Calculated properties

Calculations on TiVO<sub>4</sub> [Cmmm] (-2% [001] uniaxial strain) with SevenNet-l3i5 (machine-learned potential) yield a volume of 10.5 Å³ per atom.

Calculations on Pb2BiTaO6 [P4/mmm] with SevenNet-0 (machine-learned potential) yield a volume of 15.7 Å³ per atom.

With r²SCAN+rVV10, we obtain for Pb<sub>3</sub>Si<sub>4</sub>C<sub>3</sub>Ge<sub>4</sub> [R3m] a density of 6.595 g/cm³, a mean distance to the nearest neighbour of 2.229 Å, a lattice constant a of 3.341 Å, a lattice constant c of 82.88 Å and a mean distance from the Pb site to its first shell of neighbours of 3.024 Å.

In experiments on TaAl3 (I4/mmm), the volume is 15.75 Å³/atom (293 K, diffraction). Calculations on D022 tantalum trialuminide with PW91 yield a volume of 16.0 Å³ per atom.